DFT results

| crystal | space group | case | lab value | method | remark | result |
|---|---|---|---|---|---|---|
| Mn5FeCo6 | Cmmm | - | - | MACE-MPA-0 (machine-learned potential) | - | shear modulus (Hill average) 97.09 GPa; Young's modulus (Hill average) 246.6 GPa; Poisson's ratio (Hill average) 0.270; longitudinal speed of sound in a polycrystal 6.206 km/s; transverse speed of sound in a polycrystal 3.485 km/s; elastic Debye temperature 506.6 K |
| YLa$_2$O$_4$Cl | P4/mmm | - | - | DFT-PBEsol | - | lowest optical phonon at the zone centre (negative if imaginary) 33.00 cm⁻¹ |
| Nb$_2$C | P$\bar{3}$m1 | +2.25% (10$\bar{1}$0) biaxial strain | - | AM05 | - | volume 14.2 Å³/atom |
| WMoS$_2$Se$_2$ | P$\bar{6}$m2 | - | - | r2SCAN+rVV10 | - | formation energy -0.82 eV/atom |
| BaFeS$_2$O$_8$ | P$\bar{3}$m1 | +0.75% uniaxial strain parallel to [0001] | - | hybrid DFT (HSE06) | - | calculated band gap 3.85 eV |
| Na$_2$TcFCl$_5$ | I4mm | - | - | SevenNet-0 (machine-learned potential) | doubtful: it relaxed to a cell whose proportions differ from the given one's by over 8% | formation energy -1.38 eV/atom |
| AlSe | - | 2D sheet, +2% in-plane biaxial strain | - | DFT (LDA) | without LO-TO splitting | highest zone-center phonon frequency 454 cm-1 |
| Ta$_4$Co$_7$Ag | R$\bar{3}$m | -3% uniaxial strain parallel to [1$\bar{1}$00] | - | DFT-PBEsol | - | net magnetic moment 0.01 μB/atom |
| Ca$_6$In$_2$O | Fm$\bar{3}$m | -1% (110) biaxial strain | - | DFT-PBEsol | - | volume 26.2 Å³/atom |
| Nb$_2$WAl$_{12}$ | Cm | - | - | DFT (r2SCAN) | - | mean distance from the W site to its 10 nearest neighbours 2.703 Å |
| PtGe | P6$_3$/mmc | - | PtGe (Pnma): volume = 16.14 Å³/atom (diffraction) | DFT (r2SCAN) | - | volume 17.1 Å³/atom |
| CdHgZn$_4$S$_6$ | P3m1 | - | - | MS0 | - | volume 21.7 Å³/atom |